Calculated properties

When Cs2NaYBr6 (Fm-3m) is measured, the volume is 36.12 Å³/atom (diffraction). Calculations on Cs2NaYBr6 (I4/m, No. 87) with r2SCAN yield a volume of 36.4 Å³/atom. With r2SCAN, we obtain for ZrTa2PbC2 (P-3m1, No. 164) a volume of 16.1 Å³/atom. Calculations on CsBaTa3Ru8In2Sn5 (Pmm2) with r2SCAN+rVV10 yield a volume of 22.9 Å³/atom. With r2SCAN, we obtain for Ga2GeS (P-4m2, No. 115) a volume of 22.2 Å³/atom. Calculations on MnRu2Ga3 (P-3m1, No. 164) with r2SCAN yield a volume of 13.6 Å³/atom. Calculations on W4Mo5Se6S36 (P3, No. 143) with HSE06+D3 yield a volume of 22.8 Å³/atom. With r2SCAN+rVV10, we obtain for InSnNb2S4 (P-3m1, No. 164) (ISPIN = 1) a volume of 20.8 Å³/atom. With r2SCAN, we obtain for Sc9Pt10 (I4/m, No. 87) a volume of 18.3 Å³/atom. Calculations on Zr3P (P42/n, No. 86) with r2SCAN yield a volume of 19.7 Å³/atom. Calculations on MoTe7S4O27F (P1, No. 1) with r2SCAN+rVV10 yield a volume of 14.4 Å³/atom. Calculations on ZrVGe (P4/nmm, No. 129) with r2SCAN yield a volume of 17.0 Å³/atom. Calculations on ordered FeGa2.5Al0.5 (C2/m, No. 12) with r2SCAN+rVV10 yield a volume of 15.3 Å³/atom. With r2SCAN, we obtain for CoAl2 (Fd-3m, No. 227) a volume of 13.0 Å³/atom. Calculations on Cu4Mg4NiO9 (Imm2, No. 44) with HSE06 yield a volume of 9.7 Å³/atom. With r2SCAN, we obtain for Zn3N2 (Ia-3, No. 206) a volume of 11.5 Å³/atom. Calculations on NaSr3Ir2Ta2O12 (R-3, No. 148) with r2SCAN yield a volume of 12.4 Å³/atom. As measured, SnSe2 (P-3m1) has a volume of 25.73 Å³/atom (diffraction). Calculations on SnSe2 (I-42d, No. 122) with r2SCAN+rVV10 yield a volume of 30.5 Å³/atom. Experiment gives AgTcO4 (I41/a) a volume of 13.84 Å³/atom (100 K, diffraction). With r2SCAN, we obtain for AgTcO4 (I41/amd, No. 141) a volume of 15.4 Å³/atom. In experiments on FeNbO4 (P2/c), the volume is 10.82 Å³/atom (diffraction). With r2SCAN+U, we obtain for FeNbO4 (I41md) a volume of 11.2 Å³/atom. Calculations on ordered Ag2AuGa1.5Al1.5O6 (C2/m, No. 12) with HSE06 yield a volume of 11.6 Å³/atom. With r2SCAN+rVV10, we obtain for Zr2VW2ReO16 (Pm, No. 6) a volume of 14.1 Å³/atom. Calculations on ordered Ba0.5Ca5.5Si2Se5 (P21/m, No. 11) with r2SCANh yield a volume of 26.4 Å³/atom. Calculations on Mg8Ga11Sn8As27 (I-4, No. 82) with r2SCAN yield a volume of 25.6 Å³/atom. With PBEsol, we obtain for Sc15VReRu8Pt7 (R3m, No. 160) a volume of 16.2 Å³/atom.